With PBEsol, we obtain for orthorhombic ordered Ga0.5Al0.5P0.5Sb0.5 (#25) (remark: without LO-TO splitting) a highest Γ-point phonon frequency of 396 cm⁻¹. Calculations on LuIn3 (Pm-3m) with PBEsol yield a density of states within about 0.2 eV of the Fermi energy of 0.417 states/eV per atom, a Voigt–Reuss–Hill shear modulus of 28.38 GPa, a modulus of elasticity (Hill average) of 74.15 GPa, an elastic tensor component C11 of 98.27 GPa, an elastic tensor component C12 of 46.50 GPa and an elastic tensor component C44 of 30.19 GPa. When WN (P-6m2) is measured, the density is 15940 kg/m³ (hexagonal) and a = 2.893, c = 2.826 Å (simple hexagonal, 298 K). Calculations on δ-WN (#187) with PBE yield a density of 15.89 g/cm³, a mean nearest-neighbour (NN) spacing of 2.202 Å, a unit-cell edge length a of 2.868 Å, a lattice parameter c of 2.902 Å and an average W-site bond length (6 nearest neighbors) of 2.202 Å. With PBEsol, we obtain for rhombohedral ordered In0.75Ga0.25P0.75As0.25 (#160) (remark: doubtful: the gap is so narrow that the bands may be crossed or inverted) a theoretical E_gap of 0.09 eV. With rev-vdW-DF2, we obtain for orthorhombic ordered Hf0.6Zr0.4N (#71) (-4.5% uniaxial strain parallel to [010]) a density of states within about 0.2 eV of the Fermi energy of 0.293 states/eV per atom. Experiment gives FeSi (P213) a smallest direct gap of 0.08 eV (single crystal, 4.2 K, infrared reflectivity and THz spectroscopy). With r2SCAN0, we obtain for epsilon-FeSi (remark: doubtful: the step to a band edge, which was taken from another method's bands, may not hold here) a theoretical min. direct gap of 2.480 eV. With PBE, we obtain for MoHg7 (Fm-3m) a theoretical E_gap of 0.00 eV. Calculations on hexagonal CrVSe2Te2 (#187) (+3% equibiaxial strain in (0001), other strain components zero) with rev-vdW-DF2 yield a density of states within about 0.2 eV of the Fermi energy of 0.689 states/eV per atom, a spin polarization near E_F of 41.25 %, a largest local spin magnetic moment μ_spin of 2.306 μB, an E(ε) − E(0) of 24.29 meV atom⁻¹ and an average in-plane stress (σ_xx + σ_yy)/2 (tensile > 0) of -0.624 GPa. Calculations on orthorhombic KBiRu2O6 (#44) (-3% uniaxial strain parallel to [001]) with vdW-DF-C09 yield a net spin moment of 0.32 μB/atom. Calculations on LiBaP (P-62m) with GW (G0W0 from PBE) yield a theoretical min. direct gap of 1.420 eV. With SevenNet-0+D3(BJ) (machine-learned potential), we obtain for rhombohedral ordered LuGa0.5Al0.5O3 (#146) a bulk modulus B_0 of 188 GPa. With rev-vdW-DF2, we obtain for hexagonal BeCu2SiC2 (#187) a formation energy from the elements of 0.58 eV/atom. Calculations on monoclinic ordered Hf0.5Ti0.5O2 (#7) (+2.4% uniaxial strain parallel to [010]) with PBE yield an E(ε) − E(0) of 3.301 meV atom⁻¹ and a uniaxial stress (tension positive) of 3.961 GPa. With PBEsol, we obtain for CoFePt3Ni3 (P-4m2) a density of states within about 0.2 eV of the Fermi energy of 1.208 states/eV per atom, a spin polarization near E_F of -67.96 % and a largest local spin magnetic moment μ_spin of 3.020 μB. In the lab, GaP (wurtzite, P63mc) shows a band gap of 2.13 eV (nanostructure, 4 K). With WC, we obtain for wurtzite GaP (P63mc) (+1.5% biaxial strain in the (0001) plane) a theoretical min. direct gap of 0.999 eV. Calculations on monoclinic Ge2GaSbTe5 (#8) with AM05 (remark: doubtful: it includes the strain energy of another functional's geometry) yield a formation energy from the elements of -0.07 eV/atom. With rigid-ion Morse (force field), we obtain for tetragonal ordered Ca0.5Ba0.5ZrO3 (#99) (remark: doubtful) a bulk modulus B_0 of 182 GPa. Calculations on monoclinic PdNi3Ge2Si2 (#6) (biaxially strained by -1% in the (001) plane) with PBEsol yield a density of states within about 0.2 eV of the Fermi energy of 0.288 states/eV per atom, an E(ε) − E(0) of 2.445 meV atom⁻¹ and an average in-plane stress (σ_xx + σ_yy)/2 (tensile > 0) of -2.789 GPa. Measurements on TaN (P-6m2) find a = 2.936, c = 2.886 Å (WC type). Measurements on TaN (phase not stated) find a density of 13.8 g/cm³ (given as specific gravity). Calculations on theta-TaN (P-6m2) with PBE yield a unit-cell edge length a of 2.952 Å, a lattice parameter c of 2.900 Å, a density of 14.79 g/cm³ and a mean nearest-neighbour (NN) spacing of 2.238 Å. With PBEsol, we obtain for monoclinic ordered Ga0.5Al0.5N (#8) a formation energy from the elements of -1.07 eV/atom. Calculations on hexagonal ordered W0.5Mo0.5S2 (#187) (biaxially strained by -3% in the (0001) plane) with GFN1-xTB (tight binding) (remark: doubtful: it relaxed to a cell whose proportions differ from the given one's by over 8%) yield an E(ε) − E(0) of 22.06 meV atom⁻¹ and an average in-plane stress (σ_xx + σ_yy)/2 (tensile > 0) of -7.168 GPa. Calculations on orthorhombic Ag12Sn3Sb (#25) (+1.5% [100] uniaxial strain, lateral dimensions fixed) with PBEsol yield a mean nearest-neighbour (NN) spacing of 2.929 Å, a shortest bond length from Sb to its first coordination sphere of 2.979 Å and a longest Sb–neighbour distance in the first coordination sphere of 3.015 Å. Calculations on MnFe2Al (I4/mmm) with PBEsol yield a formation energy from the elements of -0.21 eV/atom. Calculations on ScInN2 (Pmmm) with PET-MAD-S 1.6 (machine-learned potential) yield a volume per atom of 11.9 Å³ per atom. Calculations on rhombohedral LiTi8O13 (#148) with PBEsol yield a volume per atom of 10.7 Å³ per atom. Measurements on InPO4 (Cmcm) find a bulk modulus of 97 GPa (powder, synchrotron XRD in a diamond anvil cell). With SevenNet-0 (machine-learned potential), we obtain for InPO4 (P3121) a bulk modulus B_0 of 22 GPa. With HSEsol, we obtain for CuAu-ordered Ga0.5Al0.5As a theoretical E_gap of 1.88 eV. Calculations on monoclinic ordered Sc0.875In0.125N (#10) (biaxially strained by -1.5% in the (001) plane) with PBE yield a unit-cell edge length a of 5.480 Å, a b-axis lattice constant of 3.168 Å, a lattice parameter c of 10.70 Å, a density of 4.909 g/cm³, a mean nearest-neighbour (NN) spacing of 2.234 Å and a shortest bond length from N to its first coordination sphere of 2.201 Å. Calculations on Ta2Nb2CrWN6 (P-6) with PET-OMat-S (machine-learned potential) yield a bulk modulus B_0 of 276 GPa. With PBEsol, we obtain for orthorhombic AuCuSn2 (#51) a longest Au–neighbour distance in the first coordination sphere of 2.904 Å. Experiment gives unstrained Ga2O3 (corundum, R-3c) a smallest direct gap of 5.32 eV. Calculations on corundum-type Ga2O3 (biaxially strained by +3% in the (0001) plane) with HSE06@PBE yield a theoretical min. direct gap of 3.810 eV. Calculations on Sn2GeSi5 (Pm) (+3% biaxial strain in the (100) plane) with PBEsol yield a volume per atom of 25.1 Å³ per atom.